DFT results

Calculations on NiIBr in R3m, #160 with rev-vdW-DF2 yield a net magnetization of 0.67 μB/atom.
With PBE+U, we obtain for Cu2NiF5 in C2/c, #15 a net magnetization of 0.38 μB/atom.
With r2SCAN meta-GGA, we obtain for OsAl2 in Immm a net magnetization of 0.11 μB/atom.
With DFT (PBEsol), we obtain for RuIrCo in P3m1, #156 ((0001)-plane biaxial strain: -1.5%) a net magnetization of 0.00 μB/atom.
With r2SCAN meta-GGA, we obtain for VReS4 in P-3m1, #164 ((0001)-plane biaxial strain: +1.5%) a net magnetization of 0.24 μB/atom.
Calculations on a sheet of VMoO5 with DFT (PBEsol) (remark: doubtful) yield a net magnetization of 0.08 μB/atom.
Calculations on Pb2FeNbO6 in P4/mmm, #123 ((100)-plane biaxial strain: +1%) with DFT (PBE) yield a net magnetization of 0.42 μB/atom.
Calculations on a 2D slab of CoTiO2Br2 (in-plane uniaxial ε = +2%, ⊥ shortest lattice translation, other dimensions kept constant) with DFT-LDA yield a net magnetization of 0.49 μB/atom.
Calculations on TiVO4 in I-4m2, #119 ((110)-plane biaxial strain: +1.5%) with DFT (PBEsol) yield a net magnetization of 0.16 μB/atom.
Calculations on MoVN2 in P4/mmm, #123 (fixed NbVN2 cell) with WC yield a net magnetization of 0.11 μB/atom.
With DFT (PBE), we obtain for cubic perovskite BaFeO3 (+1% biaxial strain in (001), no Poisson relaxation) a net magnetization of 0.70 μB/atom. When unstrained BaFeO3 (cubic perovskite, Pm-3m) is measured, the saturation moment per atom is 0.7 μB (powder, in a saturating field, magnetisation).
Calculations on Ti2Nb3CrN6 in P3m1, #156 with HSEsol yield a net magnetization of 0.20 μB/atom.
With BLYP, we obtain for Co5Pd in R32 (-3% uniaxial strain along [1-100]) a net magnetization of 1.43 μB/atom.
Calculations on Mo6NiS8 in R-3 (at 12 GPa) with DFT-LDA yield a net magnetization of 0.00 μB/atom.
With mBJ, we obtain for Pb2MnHgO4 in P4/mmm, #123 (at 5 GPa) a net magnetization of 0.00 μB/atom.
Calculations on NiO (nickel oxide) in P4/nmm, #129 with r2SCAN meta-GGA yield a net magnetization of 0.43 μB/atom.